At the HSE level, Au6Zn8Sn (space group R-3) shows a DOS near EF (about ±0.4 eV) of 0.219 states/eV per atom.
According to r²SCAN, the (11-20) facet of calcium nitride hydride (Ca2NH) (space group R-3m) (thickness t = 3.5 Å) has a calculated lowest direct band-gap energy E_dir of 1.634 eV.
According to r²SCAN, Mn substituting for Co in Y4CoCu3 (space group Pmm2) (1/4 substitution) has a DOS near EF (about ±0.4 eV) of 0.784 states/eV per atom, a spin polarisation near the Fermi level of -12.36 %, a net spin magnetic moment per cell of 4.331 μB and a largest on-site spin moment of 3.846 μB.
According to HSE, Ti substituting for Al in RuAl2 (space group I4/mmm) (1/18 substitution) has a calculated max. energy gap near EF of 0.416 eV and a calculated E_LUMO − E_HOMO of 0.000 eV. As measured, undoped RuAl2 (Fddd) has a band gap of 0.3 eV (polycrystal, 95% dense, Arrhenius fit of resistivity above 500 K).
At the LDA level, Li2BaSiSTe3 (space group Cm) shows a V/N of 27.2 Å3/atom.
At the HSEsol level, a Sc2Pt5Zn(100) slab (space group Pbam) (thickness t = 11.1 Å) (remark: doubtful: it includes the strain energy of another functional's geometry) shows a surface energy per unit area of 2.31 J m⁻².
According to MS2, a neutral Al-on-Au antisite defect (site 3 of 5) in Au14AgAl (space group P4/mmm) (supercell size: 32 atoms) has a DOS near EF (about ±0.4 eV) of 0.310 states/eV per atom.
At the r²SCAN level, a Cu2AlBS4(100) slab (space group I-4) (thickness t = 7.6 Å) shows a calculated lowest direct band-gap energy E_dir of 1.667 eV.
At the r²SCAN level, a neutral vacant Yb site in beta-ytterbium borate (supercell size: 40 atoms) (remark: 4f levels left out; 4f moments left out) shows a net spin magnetic moment per cell of 3 μB and a largest on-site spin moment of 0.312 μB.
At the LDA level, an atomically thin sheet of Hf3TaSe4Te4 (space group Cm) (1-layer) shows a work function of 5.04 eV.
At the SevenNet-l3i5 (machine-learned potential) level, Sc2ZrZn (space group P4/mmm) shows a bulk modulus K of 63 GPa.
According to HSE, Cl substituting for P in chalcopyrite-type zinc silicon phosphide (1/16 substitution) (remark: doubtful: it includes the strain energy of another functional's geometry) has a substitution energy E_sub of 1.67 eV.